Calculated properties

Calculations on tetragonal RuNi (P4/mmm, No. 123) (+3% shear strain between [001] and [100]) with PET-OMAD-S (machine-learned potential) (remark: without LO-TO splitting) yield a highest Γ-point phonon frequency of 260 cm-1.

With DFT-PBE, we obtain for trigonal ordered Sn₀.₃₇₅Si₀.₁₂₅Ge₀.₅ (P3m1, No. 156) (-1% biaxial strain in the (11-20) plane) (remark: without LO-TO splitting) a highest Γ-point phonon frequency of 351 cm-1.

With DFT-PBE, we obtain for ZnSiN2 (P3m1) (+3% biaxial strain in the (11-20) plane, other dimensions held) (remark: without LO-TO splitting) a highest Γ-point phonon frequency of 932 cm-1.

Calculations on CdZn2S3 (P3m1) (+1.2% biaxial strain in the (0001) plane) with DFT-PBE (remark: without LO-TO splitting) yield a highest Γ-point phonon frequency of 320 cm-1.

Calculations on a 2D slab of MnBr₂ with PBEsol+U (remark: without LO-TO splitting) yield a highest Γ-point phonon frequency of 243 cm-1.

With PET-OMat-S (machine-learned potential), we obtain for rhombohedral CSi₇ (R3m, No. 160) (remark: without LO-TO splitting) a highest Γ-point phonon frequency of 730 cm-1.

Calculations on 2H-Ag with EAM (force field) (remark: without LO-TO splitting) yield a highest Γ-point phonon frequency of 166 cm-1.

Calculations on cubic Cd₂C (Fm-3m, No. 225) with MACE-MPA-0 (machine-learned potential) (remark: without LO-TO splitting) yield a highest Γ-point phonon frequency of 124 cm-1.

Calculations on tetragonal ordered Zr₀.₅Ti₀.₅O₂ (I-4m2, No. 119) (+2% biaxial strain in the (001) plane, other dimensions held) with DFT-PBE (remark: without LO-TO splitting) yield a highest Γ-point phonon frequency of 580 cm-1. Experimentally, unstrained Zr0.5Ti0.5O2 (zirconium titanate, Zr/Ti disordered, Pbcn) has a highest zone-centre phonon of 790 cm⁻¹ (powder, Raman spectroscopy).

With DFT-r2SCAN, we obtain for PtSe (P42/mmc) (remark: without LO-TO splitting) a highest Γ-point phonon frequency of 286 cm-1.

With DFT-PBE, we obtain for NbAs2 (I4/mmm) (on the lattice of NbSi2) (remark: without LO-TO splitting) a highest Γ-point phonon frequency of 258 cm-1. Experimentally, unstrained NbAs2 (monoclinic, C2/m) has a highest zone-centre phonon of 300 cm⁻¹ (single crystal, 10 K, polarized Raman scattering).

With EDIP (force field), we obtain for hexagonal diamond Si (P63/mmc) (remark: without LO-TO splitting) a highest Γ-point phonon frequency of 624 cm-1. As measured, it has a highest zone-centre phonon of 516 cm⁻¹ (4-layer polytype, powder, Raman at room temperature).